Within rMS-RPBEl, V2CoIrNi2Si6 (Pc) (2 + 2 superlattice) is found to have a calculated band gap of 0.27 eV.
simple hexagonal Sn was studied in r2SCAN, where its calculated band gap equals 0.00 eV. Experiment gives Sn (α, Fd-3m) a band gap of 0.0 eV (0 K).
cubic UNi₄Sn (F4̄3m, no. 216) was studied in PBEsol+SOC, where its calculated band gap equals 0.00 eV.
Within HSE06, CdHgSe2 (P4/nmm) (2 + 2 superlattice) is found to have a calculated band gap of 0.00 eV.
monoclinic RbHTe (P2₁/m, no. 11) was studied in r2SCANh, where its calculated band gap equals 3.47 eV.
orthorhombic Ni₂Pd₂Si (Cmmm, no. 65) (superlattice period 3 + 3) was studied in PBEsol, where its calculated band gap equals 0.00 eV.
monoclinic Ba₂La₂Cu₂Se₃S₃ (Pm, no. 6) (superlattice period 1 + 1) was studied in HSE06, where its calculated band gap equals 1.74 eV.
Within evGW@r2SCAN, SnSe2 (I-42d) is found to have a calculated band gap of 2.97 eV. As measured, SnSe2 (CdI2 type (C6), P-3m1) has a band gap of 1.0 eV (indirect).
Within PBEsol, orthorhombic BeCu₂SiSe₂S₂ (Amm2, no. 38) (superlattice period 1 + 1) (remark: doubtful: the cells may differ in a second way, such as a distortion that only some of them made, so their differences needn't come from the stated change) is found to have a calculated band gap of 0.00 eV.
Within PBEsol, orthorhombic Ni₂BC (Amm2, no. 38) (superlattice period 1 + 1) is found to have a calculated band gap of 0.00 eV.
orthorhombic Sc₂SeSF₂ (Pmm2, no. 25) (superlattice period 3 + 3) was studied in HSE06, where its calculated band gap equals 1.30 eV.
monoclinic Mo₃WTe₂S₂Se₄ (Pm, no. 6) (superlattice period 4 + 4) was studied in HSE06+D3 (remark: doubtful: two programs disagree under rev-vdW-DF2), where its calculated band gap equals 0.88 eV.
Within HSEsol, Rb2AlGaS4 (Pm) (2 + 2 superlattice) is found to have a calculated band gap of 3.98 eV.
Within evGW0@PBEsol, NaCuClI (P3m1) is found to have a calculated band gap of 3.14 eV.
Within r2SCAN+rVV10, hexagonal SnPbTe₂ (P6̄m2, no. 187) (superlattice period 2 + 2) is found to have a calculated band gap of 0.00 eV.
tetragonal KNbO₃ was studied in PBEsol, where its calculated band gap equals 1.54 eV.
Ba2Ag4Zn2SiGe (Pmm2) (1 + 1 superlattice) was studied in r2SCAN, where its calculated band gap equals 0.00 eV.
tetragonal LaAg₂Al₂ (I4/mmm, no. 139) was studied in HSE06, where its calculated band gap equals 0.00 eV.
tetragonal CaUSi₄ (I4̄m2, no. 119) (superlattice period 1 + 1) was studied in mTASK, where its calculated band gap equals 0.00 eV.
Within PBEsol+SOC, cubic Co (Fm3̄m, no. 225) is found to have a calculated band gap of 0.00 eV. In the lab, it shows a band gap of 0 eV (A1, metallic, no gap).
orthorhombic CoRhIn₄ (Pmmm, no. 47) (superlattice period 1 + 1) was studied in HSE06, where its calculated band gap equals 0.00 eV.
Within TM, MoPt (Pmma) is found to have a calculated band gap of 0.00 eV.
Within HSE06, LiBaCaCuO4 (Pmm2) (2 + 2 superlattice) is found to have a calculated band gap of 1.82 eV.
tetragonal TiRh₄ZnCdAl (P4/mmm, no. 123) (superlattice period 1 + 1) was studied in AM05, where its calculated band gap equals 0.00 eV.
Within r2SCAN, Na2SiO3 (Cmc21) is found to have a calculated band gap of 4.68 eV.
ReAlSi (P4/nmm) was studied in LDA, where its calculated band gap equals 0.38 eV.
orthorhombic CaNiPdGeSi (Pma2, no. 28) (superlattice period 2 + 2) was studied in r2SCAN, where its calculated band gap equals 0.00 eV.
SnO2 (P42/nmc) was studied in WC, where its calculated band gap equals 1.11 eV. In the lab, SnO2 (rutile, P42/mnm) shows a band gap of 3.6 eV (single crystal).
Within HSE06, Ca6SiGeO2 (P4/mmm) (2 + 2 superlattice) is found to have a calculated band gap of 0.48 eV. Experiment gives Ca6SiGeO2 (alloy, Pnma) a band gap of 0.84 eV (diffuse reflectance).
Within PBEsol, hexagonal close-packed Pd is found to have a calculated band gap of 0.00 eV. In experiments on Pd (Fm-3m), the band gap is 0 eV (a metal, no gap).
Within LDA, orthorhombic TlKS (Pnma, no. 62) is found to have a calculated band gap of 1.15 eV.
tetragonal BaSr₂SnO (P4/mmm, no. 123) was studied in LDA, where its calculated band gap equals 0.00 eV.